* ZnSb2O6(001) surface [No. 136], 14.0 Å thick film: PBE+D3(BJ) calculated bandgap energy 0.7 eV; vs measured: ZnSb2O6 (P42/mnm): optical gap 3.38 eV (the weak onset of a forbidden direct transition, at an unstated temperature, from a Tauc plot, on a single crystal)
* SnPt3S8 [P-3m1], sheet, 2 layers: hybrid DFT (HSE06) calculated bandgap energy 1.7 eV
* indium chloride InCl [No. 63]: GLLB-SC calculated bandgap energy 2.2 eV
* ordered Mg0.8Zn0.2O [No. 71]: DFT (r2SCAN) calculated bandgap energy 4.1 eV